DFT results

We ran PBEsol on Cd3HgSTe3 (space group P3m1) (-1.5% uniaxial deformation along [11-20]) (remark: without LO-TO splitting) and found that its highest-frequency Γ mode without LO–TO splitting is 264 cm^-1.
We ran PET-OMAD-S (machine-learned potential) on ZrV3C4 (space group Pm-3m) and found that its volume is 9.8 Å^3/atom.
When CuAu-type copper gallium diselenide is calculated with rMS-RPBEl, the volume is 22.2 Å^3/atom. Experimentally, CuGaSe2 (I-42d) has a volume of 21.76 Å³/atom (293 K, diffraction).
We ran r²SCAN on SrPb3Se4 (space group Cmmm) (remark: doubtful) and found that its electron effective mass m* is 0.17 mₑ.
We ran r2SCAN+rVV10+SOC on Mo2W2Se3S5 (space group Cm) and found that its calculated bandgap is 0.97 eV.
When wurtzite CdS (space group P63mc) (+0.5% uniaxial strain along [1-100]) is calculated with PET-OMat-S (machine-learned potential), the strain energy is 0.106 meV per atom and the uniaxial tensile stress (negative in compression) is 0.253 GPa.
We ran r2SCAN+D3(BJ) on TaTe2H (space group R3m) and found that its electron effective mass m* is 0.43 mₑ.
When Sr4GeS5 (space group I4) (at 4 GPa) is calculated with PBEsol (remark: without LO-TO splitting), the highest-frequency Γ mode without LO–TO splitting is 262 cm^-1.
We ran PET-MAD-S 1.6 (machine-learned potential) on CuAgHgSnSe4 (space group I-4) and found that its volume is 26.4 Å^3/atom.
When Co4Mn3Fe (space group Im-3m) is calculated with HSE06, the ΔEf is -0.14 eV atom⁻¹.
We ran r2SCAN+D3(BJ)+SOC on BaHgSe2 (space group Amm2) (+2% uniaxial strain along [100]) and found that its strain energy is 1.989 meV per atom and its uniaxial tensile stress (negative in compression) is 1.026 GPa.
We ran PBEsol+DMFT on BaNb2F6 (space group P-31m) and found that its largest lasting magnetic moment of any d shell in the paramagnetic regime is 0.045 μB and its largest instantaneous d-shell magnetic moment is 1.478 μB.
When TiNbVW (space group F-43m) (-0.75% (001) biaxial strain) is calculated with PBEsol (remark: without LO-TO splitting), the highest-frequency Γ mode without LO–TO splitting is 245 cm^-1.
We ran r2SCAN+SOC on Mg2Zn2SeTe3 (space group P-4m2) (+2.25% shear strain between [100] and [001]) and found that its calculated min. direct gap is 1.938 eV.
When Rh2PtCu3 (space group Pm) is calculated with HSE06, the volume is 13.1 Å^3/atom.
When Rb4Al3GaSi2Ge2 (space group Imm2) is calculated with HSE06, the volume is 30.6 Å^3/atom.